DFT results

compound  space group  theory  result  expt.
FeNiO<sub>3</sub>  R3  r2SCAN meta-GGA  formation enthalpy -1.36 eV atom⁻¹  -
CuBi<sub>2</sub>O<sub>4</sub>Br  P4/mbm  r²SCAN+rVV10  density 8.04 g/cm^3; energy relative to competing phases 67 meV atom⁻¹; cohesion energy 3.83 eV atom⁻¹  -
anti-Ruddlesden–Popper Ca<sub>4</sub>As<sub>2</sub>O  I4/mmm  r²SCAN+rVV10  atomic volume 22.4 Å3/atom  -
MnLuO<sub>3</sub>  Pnma  DFT (PBE)  formation enthalpy -2.58 eV atom⁻¹  -
CdSb  P2<sub>1</sub>/c  r2SCAN meta-GGA  atomic volume 31.3 Å3/atom  CdSb (Pbca): volume = 28.46 Å³/atom (diffraction)
AuLuO<sub>2</sub>  P6<sub>3</sub>/mmc  r²SCAN+rVV10  density 10.87 g/cm^3; energy relative to competing phases 86 meV atom⁻¹; cohesion energy 5.97 eV atom⁻¹  -
Be3HCl5  Cc  r2SCAN meta-GGA  high-frequency dielectric constant ε<sub>∞</sub> (r2SCAN) 2.41  -
Zn<sub>2</sub>Fe<sub>2</sub>Th  I4/mmm  r2SCAN meta-GGA  magnetization M 0.00 μB/atom  -